According to PBEsol, FeRu4In5 [P4/mmm] (at 10 GPa) has an a of 3.140 Å, a c-axis lattice parameter of 15.46 Å, a ρ of 11.27 g/cm^3, an average distance from each atom to its closest neighbor of 2.697 Å, a shortest bond length from In to its first coordination sphere of 2.673 Å and a longest In–neighbour distance in the first coordination sphere of 3.140 Å.

According to r2SCAN, RuCoNi$_2$Si$_8$ [R$\bar{3}$m, rhombohedral] (at 6 GPa) has an a of 3.767 Å, a c-axis lattice parameter of 37.66 Å, a ρ of 5.404 g/cm^3 and an average distance from each atom to its closest neighbor of 2.296 Å.

According to PBEsol, Pb$_4$Mg$_2$Se$_3$Te$_3$ [Cm, monoclinic] (at 1.5 GPa) has an a of 14.22 Å, a b-axis lattice constant of 4.253 Å, a c-axis lattice parameter of 12.06 Å, a ρ of 7.553 g/cm^3, an average distance from each atom to its closest neighbor of 2.907 Å and a mean distance between the magnesium site and the 6 closest atoms of 2.854 Å.

According to r2SCAN, Ag$_3$Cd$_2$AsO$_6$ [C2/m, monoclinic] has an a of 5.596 Å, a b-axis lattice constant of 9.755 Å, a c-axis lattice parameter of 6.512 Å, a ρ of 7.074 g/cm^3, an average distance from each atom to its closest neighbor of 1.987 Å and a conventional unit cell angle β of 108.2 deg.

At the HSE06 level, VMoF$_6$ [R$\bar{3}$, rhombohedral] shows an a of 5.304 Å, a c-axis lattice parameter of 13.83 Å, a ρ of 3.857 g/cm^3 and an average distance from each atom to its closest neighbor of 1.958 Å.

At the HSE06+D3 level, CS$_2$ (carbon bisulfide) [P4$_2$/mnm, tetragonal] shows an a of 5.446 Å, a c-axis lattice parameter of 6.277 Å, a ρ of 1.358 g/cm^3, an average distance from each atom to its closest neighbor of 1.542 Å, a shortest bond length from C to its first coordination sphere of 1.542 Å and a longest C–neighbour distance in the first coordination sphere of 1.542 Å. Experiment gives CS2 (phase not stated) a density of 1.5539 g/cm³ (157.5 K).

At the r2SCAN+rVV10 level, Ge$_2$SiC [R$\bar{3}$m, rhombohedral] (at 2 GPa) shows an a of 3.700 Å, a c-axis lattice parameter of 35.36 Å, a ρ of 4.406 g/cm^3, an average distance from each atom to its closest neighbor of 2.126 Å, a shortest bond length from Ge to its first coordination sphere of 1.931 Å and a longest Ge–neighbour distance in the first coordination sphere of 2.356 Å.

According to PBEsol, beta-cristobalite silicon(IV) oxide [I$\bar{4}$2d, tetragonal] has an a of 5.002 Å, a c-axis lattice parameter of 7.352 Å, a ρ of 2.170 g/cm^3 and an average distance from each atom to its closest neighbor of 1.621 Å. Experiment gives it a = 5.07, c = 7.17 Å (β-cristobalite). Experiment gives SiO2 (amorphous, fused quartz) a density of 2200 kg/m³ (298 K).

According to r2SCAN, TaPt$_2$Pd [Pmmn, orthorhombic] (-0.8% biaxial strain in the (001) plane) has an a of 4.540 Å, a b-axis lattice constant of 5.516 Å, a c-axis lattice parameter of 4.903 Å, a ρ of 18.33 g/cm^3, an average distance from each atom to its closest neighbor of 2.755 Å and a shortest bond length from Ta to its first coordination sphere of 2.758 Å.

At the r2SCAN level, CdMoF$_6$ [R$\bar{3}$, rhombohedral] (+0.8% biaxial strain in the (0001) plane) shows an a of 5.262 Å, a c-axis lattice parameter of 14.91 Å, a ρ of 4.491 g/cm^3, an average distance from each atom to its closest neighbor of 1.994 Å, a shortest bond length from Mo to its first coordination sphere of 1.960 Å and a longest Mo–neighbour distance in the first coordination sphere of 1.960 Å.

At the r2SCAN level, Ir$_2$Ni [P$\bar{3}$m1, trigonal] (-1.5% biaxial strain in the (11-20) plane) shows an a of 2.658 Å, a c-axis lattice parameter of 6.239 Å, a ρ of 19.04 g/cm^3, an average distance from each atom to its closest neighbor of 2.528 Å, a shortest bond length from Ir to its first coordination sphere of 2.528 Å and a longest Ir–neighbour distance in the first coordination sphere of 2.708 Å.

According to PBEsol, Li$_2$MnBr$_5$ [Cm, monoclinic] has an a of 10.17 Å, a b-axis lattice constant of 8.458 Å, a c-axis lattice parameter of 5.919 Å, a ρ of 3.732 g/cm^3, an average distance from each atom to its closest neighbor of 2.472 Å and a conventional unit cell angle β of 125.0 deg.

According to PBEsol, Co$_2$Ag$_3$Cu$_2$ [C2/m, monoclinic] has an a of 8.443 Å, a b-axis lattice constant of 3.839 Å, a c-axis lattice parameter of 5.882 Å, a ρ of 9.981 g/cm^3, an average distance from each atom to its closest neighbor of 2.461 Å and a conventional unit cell angle β of 97.13 deg.

According to r2SCAN, Ti$_4$SnC$_2$Se [P$\bar{6}$m2, hexagonal] (at 10 GPa) has an a of 3.156 Å, a c-axis lattice parameter of 12.46 Å, a ρ of 6.385 g/cm^3, an average distance from each atom to its closest neighbor of 2.274 Å, a shortest bond length from Sn to its first coordination sphere of 2.886 Å and a longest Sn–neighbour distance in the first coordination sphere of 3.156 Å.

According to r2SCAN+D3(BJ), ScHSSe [Cmc2$_1$, orthorhombic] (+3% biaxial strain in the (010) plane) has an a of 3.928 Å, a b-axis lattice constant of 17.34 Å, a c-axis lattice parameter of 5.226 Å, a ρ of 2.929 g/cm^3, an average distance from each atom to its closest neighbor of 2.040 Å and a shortest bond length from S to its first coordination sphere of 2.609 Å.

According to r2SCAN, Pb6Se5 [C2/m] has an a of 7.414 Å, a b-axis lattice constant of 12.85 Å, a c-axis lattice parameter of 7.479 Å, a ρ of 8.091 g/cm^3, an average distance from each atom to its closest neighbor of 3.044 Å and a conventional unit cell angle β of 109.3 deg.

At the r2SCAN level, LaRuGe [P4/nmm, tetragonal] shows an a of 4.339 Å, a c-axis lattice parameter of 7.074 Å, a ρ of 7.794 g/cm^3 and an average distance from each atom to its closest neighbor of 2.703 Å.

According to r2SCAN, PdCoNiAuIn$_6$ [Pm, monoclinic] has an a of 5.496 Å, a b-axis lattice constant of 4.503 Å, a c-axis lattice parameter of 7.806 Å, a ρ of 9.543 g/cm^3, an average distance from each atom to its closest neighbor of 2.705 Å and a conventional unit cell angle β of 90.91 deg.

According to r2SCAN, TaNbCo2 [P21/m] has an a of 4.986 Å, a b-axis lattice constant of 3.927 Å, a c-axis lattice parameter of 6.061 Å, a ρ of 11.51 g/cm^3, an average distance from each atom to its closest neighbor of 2.526 Å and a conventional unit cell angle β of 107.7 deg.

According to r2SCAN, TiTaRe$_2$Mo$_2$ [Imm2, orthorhombic] (at 5 GPa) has an a of 5.127 Å, a b-axis lattice constant of 5.212 Å, a c-axis lattice parameter of 7.294 Å, a ρ of 13.51 g/cm^3, an average distance from each atom to its closest neighbor of 2.717 Å and a shortest bond length from Mo to its first coordination sphere of 2.564 Å.

At the r2SCAN level, Mg$_2$VO$_3$ [Immm, orthorhombic] shows an a of 2.955 Å, a b-axis lattice constant of 4.250 Å, a c-axis lattice parameter of 9.055 Å, a ρ of 4.308 g/cm^3 and an average distance from each atom to its closest neighbor of 2.085 Å.

At the r2SCAN level, BaIrRh$_2$In$_4$ [R$\bar{3}$m, rhombohedral] shows an a of 4.509 Å, a c-axis lattice parameter of 30.85 Å, a ρ of 9.123 g/cm^3, an average distance from each atom to its closest neighbor of 2.844 Å, a shortest bond length from Ir to its first coordination sphere of 2.772 Å and a longest Ir–neighbour distance in the first coordination sphere of 2.785 Å.

At the r2SCAN level, ordered Sn$_{1.5}$Si$_{1.5}$Pb [P3m1, trigonal] (at 1 GPa) shows an a of 4.377 Å, a c-axis lattice parameter of 14.43 Å, a ρ of 5.930 g/cm^3, an average distance from each atom to its closest neighbor of 2.624 Å, a shortest bond length from Pb to its first coordination sphere of 2.677 Å and a longest Pb–neighbour distance in the first coordination sphere of 2.910 Å.

At the r2SCAN level, LaZrAgN [Cmcm, orthorhombic] shows an a of 3.514 Å, a b-axis lattice constant of 19.65 Å, a c-axis lattice parameter of 4.552 Å, a ρ of 7.439 g/cm^3 and an average distance from each atom to its closest neighbor of 2.509 Å.

At the r2SCAN+rVV10 level, GeAs$_2$Te$_4$ [R$\bar{3}$m, rhombohedral] shows an a of 4.089 Å, a c-axis lattice parameter of 40.31 Å, a ρ of 6.255 g/cm^3, an average distance from each atom to its closest neighbor of 2.875 Å, a shortest bond length from Te to its first coordination sphere of 2.831 Å and a longest Te–neighbour distance in the first coordination sphere of 3.001 Å. Measurements on GeAs2Te4 (R-3m) find a = 4.083, c = 40.38 Å (trigonal) and a density of 6.26 g/cm³ (trigonal, X-ray density).

At the r2SCAN+D3(BJ) level, C$_{10}$H$_6$Cl$_2$AuI$_4$N$_2$ [P$\bar{1}$, triclinic] (-2% biaxial strain in the (001) plane) shows an a of 6.580 Å, a b-axis lattice constant of 8.416 Å, a c-axis lattice parameter of 8.983 Å, a ρ of 3.513 g/cm^3, an average distance from each atom to its closest neighbor of 1.465 Å and a shortest bond length from H to its first coordination sphere of 1.080 Å.

According to HSE06, GaAl$_3$SbPAs$_2$ [Amm2, orthorhombic] has an a of 4.063 Å, a b-axis lattice constant of 8.141 Å, a c-axis lattice parameter of 11.49 Å, a ρ of 3.960 g/cm^3 and an average distance from each atom to its closest neighbor of 2.444 Å.

At the r2SCAN level, Zr$_8$C$_4$O [P$\bar{4}$m2, tetragonal] (+1% biaxial strain in the (001) plane) shows an a of 4.683 Å, a c-axis lattice parameter of 9.521 Å, a ρ of 6.314 g/cm^3, an average distance from each atom to its closest neighbor of 2.272 Å, a shortest bond length from C to its first coordination sphere of 2.197 Å and a longest C–neighbour distance in the first coordination sphere of 2.346 Å.

At the r2SCAN level, γ-lithium orthophosphate shows an a of 10.44 Å, a b-axis lattice constant of 6.092 Å, a c-axis lattice parameter of 4.906 Å, a ρ of 2.464 g/cm^3, an average distance from each atom to its closest neighbor of 1.684 Å and a shortest bond length from O to its first coordination sphere of 1.541 Å. Measurements on Li3PO4 (Pnma) find a = 10.483, b = 6.129, c = 4.926 Å (diffraction, on the paper's own axes) and a density of 2.45 g/cm³ (orthorhombic (S1_2)).

According to HSE06, Mg$_2$LaBiO$_6$ [R3, rhombohedral] (R3 order with 25% unlike pairs) has an a of 5.540 Å, a c-axis lattice parameter of 14.15 Å, a ρ of 6.523 g/cm^3 and an average distance from each atom to its closest neighbor of 2.091 Å.

At the r2SCAN level, ScCr$_4$C$_4$ [I4/m, tetragonal] (at 2 GPa) shows an a of 7.737 Å, a c-axis lattice parameter of 3.057 Å, a ρ of 5.462 g/cm^3, an average distance from each atom to its closest neighbor of 1.953 Å, a shortest bond length from Cr to its first coordination sphere of 1.885 Å and a longest Cr–neighbour distance in the first coordination sphere of 1.946 Å.

At the HSE06 level, HgZn$_4$S$_2$Se$_3$ [R3m, rhombohedral] (-2.4% biaxial strain in the (10-10) plane) shows an a of 4.062 Å, a c-axis lattice parameter of 48.17 Å, a ρ of 5.657 g/cm^3, an average distance from each atom to its closest neighbor of 2.393 Å, a shortest bond length from Zn to its first coordination sphere of 2.315 Å and a longest Zn–neighbour distance in the first coordination sphere of 2.461 Å.